Calculated properties

According to PBEsol+SOC, AuPtFe₂(110) in P4/mmm (3.8 Å thick) has a magnetic moment per atom of 1.66 Bohr magnetons per atom.
At the r²SCAN+rVV10 level, ordered Sr₀.₅Ca₀.₅NbO₃(100) in I-42m (8.4 Å thick) shows a specific surface energy of 1.58 J/m^2.
At the DFT (r2SCAN) level, ZnAg₂GeTe₄ in I-42m shows a density of states within about 0.4 eV of the Fermi energy of 0.148 states/eV per atom.
At the HISS level, Sn₅Cu₂AgAu₄ in P3m1 shows a density of states within about 0.4 eV of the Fermi energy of 0.308 states/eV per atom.
At the HISS level, MnRb₂I₆ in Fm-3m shows a magnetic moment per atom of 0.33 Bohr magnetons per atom.
According to r²SCAN+D3(BJ), Sn₄TiS₁₀ in P-3m1 has a length of lattice vector a of 3.617 Å and a c-axis length of 29.50 Å.
According to hybrid DFT (HSE06), CuAg₅(11-20) in P-3m1 (8.5 Å thick) (remark: doubtful: it includes the strain energy of another functional's geometry) has a specific surface energy of 0.89 J/m^2.
At the hybrid DFT (HSE06) level, ordered Cu₂Sn₀.₅Ge₀.₅Te₃ in Cm shows a density of states within about 0.4 eV of the Fermi energy of 0.075 states/eV per atom.
According to rev-vdW-DF2, orthorhombic Sb2Se3 in Pnma has a mean atomic volume of 27.4 Å³/atom. Measurements on it find a volume of 27.09 Å³/atom (diffraction).
At the AM05 level, the Au_{Si} defect in HfCo₂Si₂ in I4/mmm (substitution level 1/10) shows a density of states within about 0.4 eV of the Fermi energy of 0.614 states/eV per atom.
According to GAM, rhombohedral Al₈Mn₅ (remark: doubtful: it includes the strain energy of another functional's geometry) has a formation energy of -0.15 eV/atom. Experiment gives it a formation enthalpy of -40.8 kcal/mol (298 K).
At the DFT (PBEsol) level, HgLiFrSe₂ in I-4m2 shows an incompressibility of 25 GPa.
At the AM05 level, the V_{Nb}× defect (next to 1 Nb and 7 Ta) in Nb₃Ta₄ in R-3m (28-atom simulation cell) shows a density of states within about 0.4 eV of the Fermi energy of 1.269 states/eV per atom.
According to DFT (LDA), the V_{In}× defect (next to 4 P) in In₅N₂P₂Sb in I-4m2 (30-atom supercell, referenced to the pure elements) (remark: doubtful: it includes the strain energy of another functional's geometry) has a formation energy E_f of 3.02 eV.
At the MACE-MPA-0 (machine-learned potential) level, BiCdSr₂Sb in Cmc2₁ shows a Hill-averaged shear modulus G_H of 15.20 GPa, an E_VRH of 38.41 GPa, a largest normal-mode wavenumber at the simulation cell's Brillouin-zone center of 139.2 1/cm, an enthalpy of mixing ΔH_mix from the Cmc21 end members Sr₂CdSb₂ and Sr₂CdBi₂ of -1.896 meV atom⁻¹, a Voigt-Reuss-Hill Poisson ratio ν_VRH of 0.263 and a longitudinal sound velocity v_l (polycrystalline) of 2.818 km s⁻¹.
According to DFT (PBEsol), the W_{Mo}× defect in Mo₂WNbSi₈ in I4/mmm (24-atom simulation cell) has a density of states within about 0.4 eV of the Fermi energy of 0.231 states/eV per atom.
According to HSEsol+SOC, a film, in (100) orientation, of InAg₅Sr (slab thickness of about 7 Å) has a computed E_g of 0.00 eV.
At the DFT (r2SCAN) level, CaGeSeO₆(11-20) in P312 (4.9 Å thick) shows an electron affinity (EA) of 3.58 eV.
At the PBEsol+D3(BJ) level, copper gallium telluride (CuGaTe₂) in P3m1 shows a mean atomic volume of 26.0 Å³/atom.
According to hybrid DFT (HSE06), the Ge_{Si} defect (site 1 of 2) in y-yttrium disilicate (substitution level 1/8) has a computed width of the largest electronic gap close to E_F of 6.743 eV and a computed gap between the highest occupied and lowest unoccupied levels of 6.743 eV.
According to MACE-MPA-0 (machine-learned potential), AlAu₂Ca(11-20) in R-3m (4.5 Å thick) has a specific surface energy of 0.74 J/m^2.
At the DFT (PBEsol) level, ordered Ba₀.₅Ca₀.₅AuAs(11-20) in P-3m1 (6.7 Å thick) shows a specific surface energy of 0.86 J/m^2.
According to r²SCAN+D3(BJ), the Hᵢ× defect in SnCdS₂ in P4/mmm (32-atom supercell, referenced to the pure elements) has a formation energy E_f of 1.18 eV.
At the DFT (PBEsol) level, a neutral Si vacancy in PuPd2Si2 in Fmmm (30-atom cell) shows a density of states within about 0.4 eV of the Fermi energy of 1.723 states/eV per atom, a spin polarization ratio near the Fermi energy of 2.36 %, a total magnetization of the cell of 0.359 μB and a largest single-site spin moment (m_max) of 4.876 μB.